Calculated properties

- Sr3GeO5 (P-43m), in the unit cell of Ba3GeO5: HSE06 calculated E_g^dir 3.480 eV
- Ni2Al (Cmc21): HISS (remark: without LO-TO splitting) maximum zone-center phonon frequency (no LO-TO splitting) 357 1/cm
- 3R-WSe2: HSE06+D3(BJ) calculated E_g^dir 2.273 eV; vs experiment: WSe2 (P63/mmc): smallest direct gap = 1.69 eV (as the energy of the A exciton, extrapolated to 0 K, by reflectance contrast spectroscopy, on a flake 20 nm thick)
- Ba2TcH7 (Cm): MS-B86bl formation enthalpy -0.4 eV per atom